r2SCAN+rVV10 with HSE06 band edges run on Fd-3m Si(111) on Fm-3m CaF2(111) finished: VBM of Si relative to CaF2 = 4.25 eV, CBM of Si relative to CaF2 = -4.12 eV; vs experiment: the interface of CaF2 with Si: conduction band offset 2.8 eV (in size, (111) face, average value, photoemission)
r2SCAN+rVV10 with HSE06 band edges run on Au(001) on TeO2(101) (paratellurite structure) finished: n-type Schottky barrier height = 1.68 eV
r2SCAN with hybrid band edges run on film of a-Al0.8Ga0.2O1.5 on 4H-SiC (remark: a learned potential made the glass; this method failed a lab check: barrier for electrons) finished: conduction band offset (Al0.8Ga0.2O1.5 minus 4H-SiC) = 0.493 eV
r2SCAN+rVV10 run on cubic VN(100)/1T-PtTe2(0001) interface finished: interfacial work of separation = 0.715 J/m^2, shortest nearest-neighbour distance across the interface = 2.87 Å, contact potential difference Φ(VN) − Φ(PtTe2) = -0.800 eV
r2SCAN+rVV10 with HSE06 band edges run on Pm-3m ZrRu(110) on P3121 Se(10-10) (remark: this method failed a lab check: a barrier's change between two metals on one substrate) finished: n-type Schottky barrier height = 0.882 eV, p-type Schottky barrier height = 0.693 eV
r2SCAN+rVV10 run on Zn(OH)2 (P212121) finished: average volume per atom = 10.3 Å³/atom; vs experiment: volume 10.65 Å³/atom (5 K, diffraction)
r2SCAN+rVV10 with HSE06 band edges run on Nowotny–Juza LiZnN(110)/cubic ZrO2(110) heterojunction finished: VBM of LiZnN relative to ZrO2 = 1.90 eV, CBM of LiZnN relative to ZrO2 = -1.19 eV
DFT (r2SCAN) run on CaCu2O2 (I41/amd) finished: mass per unit volume = 5.07 g/cm³, decomposition energy ΔEd (compound minus competing phases) = 71 meV atom⁻¹, cohesive energy Ec = 4.65 eV atom⁻¹
r2SCAN+rVV10 run on A15 W(100)/hexagonal ZnO(10-10) interface (remark: this method failed a lab check: work of separation) finished: interfacial work of separation = 2.90 J/m^2
r2SCAN+rVV10 with HSE06 band edges run on trigonal MgI2(0001)/rhombohedral RbSmO2(0001) heterojunction (remark: 4f levels left out) finished: VBM of MgI2 relative to RbSmO2 = -3.39 eV, CBM of MgI2 relative to RbSmO2 = -4.14 eV
r2SCAN+rVV10 with HSE06 band edges run on cubic TiC(100)/monoclinic LaTaO4(001) Schottky contact (remark: this method failed a lab check: a barrier's change between two metals on one substrate) finished: n-type Schottky barrier height = 1.70 eV, p-type Schottky barrier height = 3.29 eV
r2SCAN+rVV10 with HSE06 band edges run on delafossite PtCoO2(0001)/hexagonal Li3As(0001) Schottky contact (remark: this method failed a lab check: a barrier's change between two metals on one substrate) finished: n-type Schottky barrier height = 1.08 eV, p-type Schottky barrier height = -0.00188 eV
r2SCAN+rVV10 run on Pd(111) on C-ended MoC(0001) (tungsten carbide structure) finished: interfacial work of separation = 4.93 J/m^2, effective work of adhesion min(W_sep, 2γ_metal) = 3.78 J/m^2, angle of contact = 0 deg, interfacial distance = 1.52 Å
r2SCAN+rVV10 run on tetragonal Mo5Si3(101)/D03 LaMg3(110) interface finished: interfacial work of separation = 2.75 J/m^2, shortest nearest-neighbour distance across the interface = 2.59 Å, contact potential difference Φ(Mo5Si3) − Φ(LaMg3) = 0.844 eV
r2SCAN+rVV10 run on full-Heusler Co2MnGe(110)/cubic GaAs(110) interface finished: shortest nearest-neighbour distance across the interface = 2.30 Å, interfacial dipole energy = 0.570 eV
r2SCAN+rVV10 with HSE06 band edges run on Pmmn RuB2(110) on Im-3 IrP3(110) (remark: this method failed a lab check: a barrier's change between two metals on one substrate) finished: n-type Schottky barrier height = 1.09 eV, p-type Schottky barrier height = -0.397 eV